DFT results

When Cu2In in Cmcm (+0.5% biaxial strain in the (001) plane) is calculated with CHGNet 0.3.0 (machine-learned potential), the strain energy Es is 0.168 meV atom⁻¹ and the ⟨σ∥⟩ (tension positive) is 0.306 GPa.
When Co4P4SeS3 in R3, No. 146 is calculated with PET-OMat-S+D3(BJ) (machine-learned potential), the ΔEf is -0.7 eV/atom.
When LaLuNSeF in C2/m, No. 12 is calculated with HSE12, the computed bandgap is 2.6 eV.
We ran r2SCAN0 on FrScO2 in I-42d, No. 122 and found that its computed direct band gap is 5.813 eV.
When LiSrP in P-6m2, No. 187 (+1.2% biaxial strain in the (11-20) plane) is calculated with DFT-r2SCAN (remark: without LO-TO splitting), the highest optical phonon frequency at Γ is 424 cm^-1.
We ran DFT-PBEsol on Rb2CdF4 in I4/mmm, No. 139 and found that its elastic Debye temperature θD is 240.3 K.
When PtTe5 in Cmmm, No. 65 (at 1.5 GPa) is calculated with optB88-vdW, the lowest zone-center optical phonon frequency (negative if imaginary) is 22.84 cm^-1.
We ran r2SCAN+SOC on La2AsTe in R3m, No. 160 and found that its volume is 32 Å³/atom.
When ScZr2MgN in P4/mmm, No. 123 is calculated with DFT-HSE06 (remark: without LO-TO splitting), the highest optical phonon frequency at Γ is 527 cm^-1.
When SrLaPdIn in F-43m, No. 216 is calculated with r2SCAN-L, the ΔEf is -0.5 eV/atom.
When BaCaMgAu2 in I-4m2, No. 119 is calculated with LDA+SOC, the average DOS within approximately ±0.2 eV of the Fermi level is 0.607 states/eV per atom.
In the lab, MgCN2 (R-3m) shows a = 3.273, c = 14.128 Å (powder X-ray diffraction). We ran DFT-r2SCAN on magnesium cyanamide in R-3m, No. 166 and found that its lattice parameter a is 3.255 Å, its lattice parameter c is 14.13 Å, its mass density is 2.472 g/cm³, its average nearest-neighbor distance is 1.467 Å, its shortest Mg–neighbor distance in the first coordination shell is 2.192 Å and its first-shell Mg bond distance (max.) is 2.192 Å.
We ran PET-OMat-S (machine-learned potential) on MgCuAgSiSe4 in I-4, No. 82 and found that its volume is 24 Å³/atom.
We ran optB88-vdW on Ti2Ta5Mo in I4/mmm, No. 139 and found that its average DOS within approximately ±0.2 eV of the Fermi level is 1.587 states/eV per atom.
We ran WC on Zr3B4 in Immm, No. 71 (remark: doubtful: it includes the strain energy of another functional's geometry) and found that its ΔEf is -0.9 eV/atom.
We ran DFT-PBEsol on SnPb3O6 in R3 and found that its speed of sound (shear waves, polycrystal) is 1.397 km/s and its elastic Debye temperature θD is 176.8 K.